DFT results

* Rb₄CdV₅O₁₅Cl (P4, no. 75): r²SCAN formation energy -2.45 eV/atom
* Zr₃Ti₃SiAs₂ (P-62m, no. 189): r²SCAN states at the Fermi level per eV per atom of its element (Zr 4d) 0.39, states at the Fermi level per eV per atom of its element (Ti 3d) 0.49, states at the Fermi level per eV per atom of its element (Si 3p) 0.041, states at the Fermi level per eV per atom of its element (As 4s) 0.002, states at the Fermi level per eV per atom of its element (As 4p) 0.034
* Ca₃MnN₃ (P6₃/m, no. 176): r²SCAN Neel temperature 34 K, mean field temperature 51 K, Curie Weiss temperature -59 K, magnon bandwidth 14 meV, fastest magnon speed 5.5 km/s, slowest magnon speed 4.6 km/s; vs expt.: Ca3MnN3 (phase not stated): Néel temperature = 85 K
* K2Pr2IrO7 (R-3c): r²SCAN field gradient Vzz (K) -3.58 ×10²¹ V/m², field gradient's asymmetry (K) 0.00, quadrupole coupling size (K) 5.22 MHz, highest NQR line (K) 2.61 MHz
* Ni₁₂Sn₃Sb (P4/mmm, no. 123): r²SCAN formation energy -0.13 eV/atom
* L21 TbCu₂In: r²SCAN volume 17.9 Å³/atom; vs expt.: volume = 18.10 Å³/atom (diffraction)
* KHgIn₃ (I4mm, no. 107): r²SCAN states at Fermi level with spin-orbit coupling 0.42 per eV per atom
* FeAsTe (P2₁/c, no. 14): r²SCAN gap slope with pressure 11.3 meV/GPa, computed gap slope with log volume -1.33 eV, computed least direct gap slope with log volume -1.33 eV, hydrostatic bulk modulus 117 GPa
* ZrNiAs (P-6m2, no. 187): r²SCAN colour CIELAB (L*) 73, colour CIELAB (a*) -1, colour CIELAB (b*) 2, colour CIELAB (C*) 2
* IrSi2 (Cmce): r²SCAN mean Bader charge (Ir) -1.98 e, mean Bader charge (Si) 0.99 e
* Mg₂Ag₂Al (Immm, no. 71): r²SCAN states at the Fermi level per eV per atom of its element (Ag 4d) 0.040, states at the Fermi level per eV per atom of its element (Al 3p) 0.47
* YPd2Zn4 (P42/mnm): r²SCAN states at the Fermi level per eV per atom of its element (Y 4d) 0.77, states at the Fermi level per eV per atom of its element (Pd 4d) 0.13, states at the Fermi level per eV per atom of its element (Zn 3d) 0.007
* Zr₄NiRu (I422, no. 97): r²SCAN formation energy -0.34 eV/atom
* Fe₃Pd₅ (P4/mmm, no. 123): r²SCAN magnetisation 1.17 T, spin polarisation at Fermi level -59 %
* BaAg2SiSe2S2 (C2): r2SCAN+rVV10 electron mass (at 5° from c) 0.19 m_e, electron mass (along b) 0.26 m_e, electron mass (at 5° from the normal to the bc plane) 0.41 m_e
* YRhIrSi₂ (I-4m2, no. 119): r²SCAN formation energy -1.19 eV/atom